At the MS2 level, β-sodium tetrahydroborate (space group P42/nmc, No. 137) shows a unit cell dimension a of 4.293 Å and a c-axis lattice parameter of 5.762 Å. In the lab, it shows a = 4.332, c = 5.869 Å (10 K, neutron powder diffraction).
According to r2SCAN+D4, trigonal Pd2In3 (space group P-3m1, No. 164) has a volume of 19.8 Å³ per atom.
At the PBE0 level, rutile-type zinc difluoride shows a c33 of 201 GPa, a c44 of 37.5 GPa and a c66 of 81.9 GPa. Measurements on it find a C33 of 192.2 GPa, a C44 of 39.5 GPa and a C66 of 80.7 GPa.
At the r2SCAN+D4 level, monoclinic europium oxysulfate (Eu2O2(SO4)) (space group C2/c, No. 15) shows a Eu spin moment of 5.97 Bohr magnetons and an O spin moment of 0.15 Bohr magnetons.
At the CAM-B3LYP level, mullite-type Bi2Fe4O9 (on the r2SCAN+U structure) shows a computed smallest valence-to-conduction band separation at the same k-point of 6.68 eV. Experiment gives Bi2Fe4O9 (Pbam) a smallest direct gap of 2.8 eV (film, optical).
According to B3LYP, magnesium aluminum oxide spinel has a polycrystalline shear modulus G of 108 GPa, an isotropic modulus of elasticity E of 274 GPa, an isotropic Poisson ratio ν of 0.265, a c11 of 279 GPa, a c12 of 152 GPa and a c13 of 152 GPa. When MgAl2O4 (Fd-3m) is measured, the shear modulus is 108.3 GPa (spinel, 298 K), the Young's modulus is 238 GPa (ceramic), the Poisson's ratio is 0.26 (spinel, polycrystal, 293 K), the C11 is 282 GPa (spinel, single crystal, 298 K, adiabatic) and the C12 is 153 GPa (cubic, single crystal).
According to r2SCAN+rVV10, monoclinic Cs2ZnGe3S8 (space group P21/c, No. 14) (remark: it relaxed far from the starting structure) has a unit cell dimension a of 7.254 Å, a unit-cell parameter b of 16.974 Å, a c-axis lattice parameter of 15.147 Å and a beta of 125.58 °.
At the r2SCANh level, NbCo3 (space group P63mc) shows a unit cell dimension a of 4.769 Å and a c-axis lattice parameter of 15.603 Å.
According to rev-vdW-DF2, orthorhombic iridium diselenide (IrSe2) (space group Pnma, No. 62) has a unit cell dimension a of 21.131 Å, a unit-cell parameter b of 3.782 Å and a c-axis lattice parameter of 5.988 Å. In experiments on it, a = 20.94, b = 3.74, c = 5.93 Å (diffraction, on the paper's own axes).
At the SCAN level, cubic uranium trisilicide (USi3) (space group Pm-3m, No. 221) shows a unit cell dimension a of 3.975 Å. In experiments on it, a = 4.034 Å (L12 type).
At the r2SCAN meta-GGA level, antifluorite lithia shows a unit cell dimension a of 4.573 Å. When it is measured, a = 4.623 Å (diffraction).
At the revPBE level, MnI2 (space group P-3m1) (remark: it relaxed far from the starting structure) shows a volume of 48.7 Å³ per atom.
According to optB88-vdW, Cu6Sn5 (space group C2/c) has a volume of 18.4 Å³ per atom. In experiments on it, the volume is 17.78 Å³/atom (diffraction).
At the vdW-DF-cx level, alpha-sodium trioxovanadate(V) (space group C2/c, No. 15) shows a computed energy gap of 3.22 eV. As measured, NaVO3 (C2/c) has a band gap of 3.1 eV (powder, 295 K, diffuse reflectance).
According to r2SCAN+D4, green phase Y211 has a Cu spin moment of 0.63 Bohr magnetons. As measured, it has an ordered moment of 0.55 μB (orthorhombic Pnma, for Cu, neutron diffraction).
According to HSE06 hybrid DFT, cubic Ba4Au3Ge20 (space group Pm-3n, No. 223) (remark: perhaps far from converged in the k-mesh) has a characteristic Debye temperature Θ of 240 K. In the lab, it shows a Debye temperature of 249 K (type-I clathrate, calorimetric, heat capacity).